First-principles data

According to r2SCAN+rVV10, Au3AgNi2 (P4/mmm) has a net spin moment of 0.15 μB/atom.
According to rVV10, SnHfV2S8 (P2/m, #10) has a net spin moment of 0.15 μB/atom.
According to HSEsol, NbNiCo4 (F-43m, #216) has a net spin moment of 1.13 μB/atom.
At the r2SCAN meta-GGA level, Sc3CoIrSn (I4/mmm, #139) (remark: doubtful: it relaxed to a cell whose proportions differ from the given one's by over 8%) shows a net spin moment of 0.22 μB/atom.
According to r2SCAN+rVV10, NiTaO4 (F222, #22) (with the lattice vectors of FeTaO4) has a net spin moment of 0.00 μB/atom.
At the HSE06+D3(BJ) level, V3S3SeTe2 (Cm) shows a net spin moment of 0.33 μB/atom.
At the r2SCAN+SOC level, YFe2Ge2 (I4/mmm, #139) shows a net spin moment of 0.91 μB/atom.
According to AM05, bismuth ferrite (Pm, #6) (remark: not the ground state) has a net spin moment of 0.97 μB/atom. As measured, BiFeO3 (perovskite) has a saturation moment per atom of 0.01 μB (in a saturating field, 5 K, weak ferromagnetism of canted antiferromagnet, epitaxial film, SQUID magnetometry).
At the v2-sregTM level, B20 manganese monosilicide (P213, #198) (biaxially strained by +2.25% in the (001) plane) shows a net spin moment of 0.91 μB/atom. When unstrained MnSi (P213) is measured, the saturation moment per atom is 0.2 μB (magnetization measurement).
According to AM05+SOC, TiAl3-type VPd3 (+2% (001) biaxial strain, out-of-plane dimension fixed) has a net spin moment of 0.15 μB/atom.
According to mBJ, MnCu2SiS4 (Pmn21, #31) has a net spin moment of 0.62 μB/atom.
According to r2SCAN meta-GGA, BaCo2Cu (Cm, #8) has a net spin moment of 0.64 μB/atom.
At the LDA+U level, nickel perrhenate (P-3m1, #164) shows a net spin moment of 0.18 μB/atom.
According to r2SCAN meta-GGA, LiCrSe2 (R3m, #160) has a net spin moment of 0.75 μB/atom.
According to PBEsol+SOC, La2MnSn (R3m, #160) (remark: not the ground state) has a net spin moment of 0.70 μB/atom.
According to r2SCAN meta-GGA, Mn3PtAs (P-4m2, #115) has a net spin moment of 0.00 μB/atom.
At the PBEsol+SOC level, MnCo3Ga4 (P4/mmm, #123) (+1% uniaxial deformation along [001]) shows a net spin moment of 0.24 μB/atom.
According to HSE06 hybrid DFT, ScNb2Mn3 (P4/mmm, #123) (under 8 GPa pressure) (remark: doubtful: the cells may be in different spin or electronic states, so their differences needn't come from the stated change) has a net spin moment of 1.11 μB/atom.
At the GGA-PBEsol level, SrMn2Sb2 (I4/mmm, #139) (under 0.5 GPa pressure) shows a net spin moment of 0.00 μB/atom.
According to GGA-PBEsol, TiCo2Al2 (I4/mmm) (at 4 GPa) has a net spin moment of 0.51 μB/atom.
According to HSE06 hybrid DFT, LaCo2SiAs (I4mm, #107) (remark: doubtful: the cell isn't fully relaxed) has a net spin moment of 0.61 μB/atom.
According to r2SCAN+rVV10, FeZn5 (R32, #155) (remark: not the ground state) has a net spin moment of 0.44 μB/atom.
At the PBEsol+U level, GdIr2Ga2 (I4/mmm) (+1% uniaxial strain along [001]) shows a net spin moment of 1.45 μB/atom.
At the r2SCAN+rVV10 level, ilmenite-type MnNiO3 (R-3) (-1% biaxial strain in the (0001) plane) shows a net spin moment of 0.20 μB/atom. As measured, unstrained MnNiO3 (R-3) has a saturation moment per atom of 0.088 μB (298 K, room temperature, not ground state).
At the TASK level, TaCo2Al (Fm-3m, #225) (-2.25% (001) biaxial strain, out-of-plane dimension fixed) shows a net spin moment of 0.50 μB/atom. Measurements on unstrained TaCo2Al (L2_1, Fm-3m) find a saturation moment per atom of 0.375 μB.
According to r2SCAN meta-GGA, hexagonal MnCoGe has a net spin moment of 1.45 μB/atom. When MnCoGe (P63/mmc) is measured, the net moment is 0.927 μB/atom.
According to r2SCAN meta-GGA, MoVTe4 (P-6m2, #187) has a net spin moment of 0.17 μB/atom.
According to PBEsol+SOC, K2FeGeTe4 (I-42m) has a net spin moment of 0.50 μB/atom.
According to DFT-LDA, Ba2MoCuN (P4/mmm, #123) has a net spin moment of 0.23 μB/atom.
At the GGA-PBEsol level, BaMnNiSbAs (C2221, #20) shows a net spin moment of 0.60 μB/atom.
According to HSE03, Sc3FeRh2 (P4/mmm, #123) has a net spin moment of 0.22 μB/atom.
According to rMS-RPBEl, MnReRh4Al6 (I4/mmm, #139) has a net spin moment of 0.27 μB/atom.